1. CdZn4Se5 (space group R3m), -1.5% biaxial strain in the (0001) plane: PBEsol unit cell dimension a 3.981 Å, c-axis lattice parameter 50.38 Å, density 5.540 g/cm³, average nearest-neighbor distance 2.448 Å, minimum distance from Se to its nearest neighbors 2.427 Å, longest Se–X distance (X = first-shell neighbor) 2.613 Å
2. CoRu (space group R-3m), constrained to the RuIr lattice: PBEsol (remark: doubtful) magnetization M 0.7 μB/atom
3. PbBr2 (space group Cmce): LDA volume per atom 33 Å³/atom [experimental value: PbBr2 (Pnma): volume = 30.32 Å³/atom (diffraction)]
4. In2LaBO6 (space group R32): HSE06 calculated minimum direct energy gap 2.705 eV
5. MoV2O6 (space group P42/mnm): PBEsol unit cell dimension a 4.663 Å, c-axis lattice parameter 8.231 Å, density 5.453 g/cm³, average nearest-neighbor distance 1.911 Å
6. Hg4ZnTe5 (space group R3m): BLYP volume per atom 38 Å³/atom
7. In3BiO6 (space group R3): PBE unit cell dimension a 5.715 Å, c-axis lattice parameter 14.99 Å, density 7.631 g/cm³, average nearest-neighbor distance 2.187 Å, minimum distance from Bi to its nearest neighbors 2.335 Å, longest Bi–X distance (X = first-shell neighbor) 2.459 Å
8. CO2 (space group P3121): PBE (remark: doubtful: it includes the strain energy of another functional's geometry) structural energy difference relative to the P41212 form 93.19 meV/atom
9. Mn2CaBaO6 (space group P4/mmm): PW91 (remark: not the ground state) maximum atom-resolved spin moment 2.614 μ_B
10. NiPtNb (space group Imm2), constrained to the VPtNi lattice: PBE calculated energy band gap 0.0 eV
11. 8H-SiC (space group P63mc), -4.5% uniaxial strain along [0001], other dimensions held: LDA hole conductivity effective mass (directional harmonic mean) 0.549 m_e, E_strain 38.46 meV/atom, uniaxial stress (tension positive) -27.73 GPa [experimental value: SiC (6H, P63mc): hole mass = 1 m_e (p-type, Hall measurements)]
12. InAl3PSbAs2 (space group Amm2): PBE E_form -0.3 eV per atom
13. Ir3Cr (space group Pm-3m): PBEsol electronic density of states near the Fermi level (within about 0.2 eV) 0.712 states/eV per atom, average Fermi velocity 5.541 10⁵ m/s, spin polarization near the Fermi level 40.16 %, maximum atom-resolved spin moment 1.616 μ_B
14. MgCo7O8 (space group P3m1): rigid-ion Morse (force field) (remark: not the ground state) volume per atom 12 Å³/atom
15. GaInAl2O6 (space group P-6m2): PBEsol electron effective mass 0.26 m_e
16. CrAgP2Se6, ultrathin sheet, +2.4% in-plane uniaxial strain perpendicular to the shortest lattice vector: PBEsol average nearest-neighbor distance 2.308 Å, geometric thickness (center to center of the outermost atoms) 3.347 Å, minimum distance from Cr to its nearest neighbors 2.516 Å, longest Cr–X distance (X = first-shell neighbor) 2.530 Å, in-plane lateral strain -1.001 %
17. theta-Ni2Si (space group P63/mmc): LDA electronic density of states near the Fermi level (within about 0.2 eV) 0.540 states/eV per atom
18. HfZrNb2N4 (space group Pmm2), +2% biaxial strain in the (001) plane: PET-OMat-S (machine-learned potential) E_strain 14.92 meV/atom, average in-plane stress (σxx + σyy)/2 (tensile > 0) 10.08 GPa
19. MoCoAl4 (space group R-3m): PBE electronic density of states near the Fermi level (within about 0.2 eV) 0.566 states/eV per atom
20. Nb2SnS6 (space group P-3m1): r2SCAN+rVV10 (remark: without LO-TO splitting) highest Γ-point phonon frequency 391 cm⁻¹
21. CdTe, -1% [111] uniaxial strain: PBEsol (remark: without LO-TO splitting) highest Γ-point phonon frequency 143 cm⁻¹ [experimental value: unstrained CdTe (F-43m): highest zone-centre phonon = 141 cm⁻¹ (Raman scattering)]
22. monoclinic CoGe (space group C2/m), biaxial ε∥ = +1.6%, (001) plane: PBE electronic density of states near the Fermi level (within about 0.2 eV) 0.569 states/eV per atom
23. HfAl2CaO6 (space group R32): PBE E_form -3.1 eV per atom
24. Na6Se2O8FCl (space group Fm-3m), on the lattice of Na6S2O8FCl: PBE+D4 electron effective mass 0.56 m_e
25. RuBi2ScO6 (space group R3): SevenNet-l3i5 (machine-learned potential) K0 116 GPa
26. GaNaSe2 (space group I4/mcm): PET-OMat-S (machine-learned potential) E_form -0.8 eV per atom
27. CdI2-type MgI2, biaxial ε∥ = -1.2%, (0001) plane: PBE+D3(BJ) lowest optical-branch frequency at the BZ center (negative for an imaginary mode) 67.16 cm⁻¹
28. CaBe3O4 (space group I-42m): r2SCAN+rVV10 E_form -2.8 eV per atom
29. AlIr (space group Pm-3m), constrained to the NiAl lattice: PBEsol elastic stiffness constant C44 222.8 GPa, Poisson's ratio (Voigt–Reuss–Hill average) 0.322, speed of sound (longitudinal, polycrystalline) 6.572 km s⁻¹, shear sound speed (polycrystalline) 3.365 km s⁻¹, ΘD (elastic) 494.0 K
30. PbZnSe2 (space group P4mm), constrained to the ZnPbS2 lattice: r²SCAN electronic density of states near the Fermi level (within about 0.2 eV) 0.188 states/eV per atom, average Fermi velocity 5.627 10⁵ m/s
31. SrTi3O6 (space group P4/mmm): PBEsol+U magnetization M 0.2 μB/atom
32. Mn2SrCs2F8 (space group R-3m): PBE+U magnetization M 0.8 μB/atom